Within PBEsol+D3(BJ)+SOC, Al3AsSb2 (P3m1) (under 0.5 GPa pressure) is found to have a computed band gap of 0.19 eV. Within PBEsol, SrCaAuSb (strontium calcium gold antimonide) (F-43m) ([100] axis strained uniaxially by -0.75%) is found to have an energy relative to the unstrained cell of 0.276 meV/atom and a uniaxial stress, positive in tension of -0.435 GPa. Ta2O5 (Cmmm) (-1% biaxial strain in the (001) plane) was studied in PBEsol, where its lowest optical phonon at the zone centre (negative if imaginary) equals -37.93 cm⁻¹. Within BLYP, PdNi2Al intermetallic (P4/mmm) is found to have a magnetic moment of 0.16 μB/atom. Within r2SCAN, CsAuO (cesium gold oxide) (Cmcm) is found to have a computed band gap of 1.78 eV. Within HSE06, CdV2O6 (cadmium vanadium oxide) (Amm2) is found to have a computed smallest direct gap of 3.445 eV. BaYAgTe3 (Cmcm) was studied in PBEsol (remark: without LO-TO splitting), where its highest zone-center phonon equals 164 cm-1. NaAsSe2 (R-3m) was studied in vdW-DF-cx, where its lowest optical phonon at the zone centre (negative if imaginary) equals 69.71 cm⁻¹. Within HSE06, Ge2ZrTiO8 (Cmm2) is found to have a computed smallest direct gap of 3.621 eV. Within r2SCAN50, AuCrS2 (R-3m) (-2% biaxial strain in the (10-10) plane) is found to have a volume of 18.9 Å³/atom. In experiments on unstrained AuCrS2 (R3m), the volume is 18.78 Å³/atom (diffraction). Within r2SCAN, GaAl3N4 (gallium aluminum nitride) (C2/m) (-2% biaxial strain parallel to (001)) is found to have a lowest optical phonon at the zone centre (negative if imaginary) of 226.5 cm⁻¹, a mean lattice thermal conductivity at 300 K of 32.02 W/(m K) and a mean lattice thermal conductivity at 300 K with a single isotope of each element of 32.30 W/(m K). HgCd3S2Se2 (R3m) was studied in PBEsol, where its density of states within about 0.2 eV of the Fermi level equals 0.344 states/eV per atom. HfTaN (hafnium tantalum nitride) (P4/nmm) was studied in r2SCAN+SOC, where its density of states within about 0.4 eV of the Fermi level equals 0.431 states/eV per atom. Within PBEsol, CsRbMg2Sb2 (P4mm) (remark: doubtful) is found to have a mean electronic relative permittivity of 7.950, a mean lattice thermal conductivity at 300 K of 1.982 W/(m K), a lattice thermal conductivity across the c axis at 300 K of 2.614 W/(m K), a lattice thermal conductivity along the c axis at 300 K of 0.720 W/(m K), a mean lattice thermal conductivity at 300 K with a single isotope of each element of 2.016 W/(m K) and a long-wavelength refractive index (mean over directions) of 2.820. Within PBEsol, ScZn2 intermetallic (Cmmm) is found to have a formation energy of -0.38 eV/atom. MgZn5S3Se3 (P3m1) was studied in PBEsol, where its lowest optical phonon at the zone centre (negative if imaginary) equals 30.69 cm⁻¹, its mean electronic relative permittivity equals 6.244, its long-wavelength refractive index (mean over directions) equals 2.499 and its birefringence (extraordinary less ordinary index) equals -0.021. Sr2SnPbSi (strontium tin lead silicide) (Pm) (-1.2% biaxial strain parallel to (010)) was studied in HSE06, where its volume equals 30.9 Å³/atom. Within HSE12s, Na2AuCoO4 (sodium gold cobalt oxide) (Cm) is found to have an electron effective mass of 1.43 m_e. La6Te4SO (C2/m) was studied in PBEsol, where its formation energy equals -1.84 eV/atom. Within PBEsol, Ti2BiSbAs2 (Cm) is found to have a volume of 19.3 Å³/atom. Within r2SCAN, Hf2AgCu intermetallic (P4mm) is found to have a lattice constant a of 3.337 Å, a lattice constant c of 6.472 Å, a density of 12.18 g/cm³ and a mean distance to the nearest neighbour of 2.790 Å. SrRh3Zn2 intermetallic (P6/mmm) was studied in PBEsol, where its elastic constant C33 equals 246.7 GPa, its elastic constant C44 equals 63.12 GPa, its Drude plasma energy (mean over directions) equals 3.457 eV, its Drude plasma energy (in the basal plane) equals 3.341 eV, its Drude plasma energy (along c) equals 3.677 eV and its resistivity times mean free path, ρλ (mean over directions) equals 13.63 10⁻¹⁶ Ω m². Within PBEsol, Zn5S2Se3 (Imm2) ([010] axis strained uniaxially by +1.2%) is found to have a volume of 21.1 Å³/atom. Within PBEsol, V4ZnAlN2 (vanadium zinc aluminum nitride) (P-6m2) is found to have a computed band gap of 0.00 eV.